Formula	Symmetry	Case	Method	Remark	Result	measured
NaTbO2	I4_1/amd, tetragonal	+1% (001) biaxial strain, out-of-plane dimension fixed	HISS	-	total magnetic moment per atom 1.50 μB per atom	-
BaO	P63/mmc	-	r²SCAN	-	frequency of the lowest Γ-point optical mode (negative values denote imaginary frequencies) 78.32 cm^-1	-
Hf5Pt3	P-4m2, tetragonal	-	PET-MAD-S 1.6 (machine-learned potential)	-	frequency of the lowest Γ-point optical mode (negative values denote imaginary frequencies) 49.39 cm^-1	-
In4GeSb2Se	I-42m, tetragonal	-	r²SCAN	-	frequency of the lowest Γ-point optical mode (negative values denote imaginary frequencies) 42.28 cm^-1	-
Ca2BiSb2	Immm	+2.4% biaxial strain in the (100) plane, other dimensions held	PET-MAD-S 1.6 (machine-learned potential)	-	frequency of the lowest Γ-point optical mode (negative values denote imaginary frequencies) 49.82 cm^-1	-
Mg2SSe	P-4m2, tetragonal	-	HSE06+BSE	-	RI at 589 nm (incl. excitons) 2.330	-
LaRuIrP2	I-4m2	-	PET-OMAD-S (machine-learned potential)	-	cell volume per atom 17.1 Å³ per atom	-
Ru2Cu3	I4/mmm, tetragonal	-	r²SCAN	-	crystallographic density D_x 10.46 g/cm3; nearest-neighbor distance averaged over all atoms 2.535 angstrom; lattice parameter a 2.535 angstrom; c-axis length 19.40 angstrom; Cu-site bond length averaged over the 14 nearest neighbours 2.738 angstrom	-
La2ZnAl3	R-3m, rhombohedral	in the unit cell of Sc2ZnAl3	PBEsol	-	calculated bandgap energy 0.00 eV	-
Cu2CdSiS4	Pmn21	at 5 GPa	MACE-MPA-0 (machine-learned potential)	-	cell volume per atom 18.5 Å³ per atom	Cu2CdSiS4 (Pmn21) at ambient pressure: volume 19.24 Å³/atom (diffraction)
MgIn2Cl4	C2/m, monoclinic	-	r2SCAN+rVV10	-	lattice parameter a 12.52 angstrom; b lattice parameter 3.697 angstrom; c-axis length 8.209 angstrom; crystallographic density D_x 3.610 g/cm3; nearest-neighbor distance averaged over all atoms 2.612 angstrom; lattice angle β of the conventional cell 106.6 deg	-
cobalt diarsenide	P2_1/c, monoclinic	uniaxial [010] strain of -1%	r²SCAN	-	cell volume per atom 15.2 Å³ per atom	unstrained CoAs2 (P21/c): volume 15.42 Å³/atom (diffraction)
MgLaCu2	R-3m, rhombohedral	-	LDA	-	formation enthalpy -0.14 eV per atom	-
CdSc2O4	P-42m, tetragonal	-	SevenNet-l3i5 (machine-learned potential)	without LO-TO splitting	highest phonon wavenumber at q = 0 (without LO–TO splitting) 638 cm^-1	-
AgHg2GaTe4	I-42m	-	PET-OMat-S (machine-learned potential)	without LO-TO splitting	highest phonon wavenumber at q = 0 (without LO–TO splitting) 180 cm^-1	-
tetradymite-type Bi2Se2Te	-	+1.5% (0001) biaxial strain, out-of-plane dimension fixed	rVV10	-	strain energy E_s 4.279 meV/atom; mean in-plane stress σ_∥ (positive = tensile) 1.388 GPa	-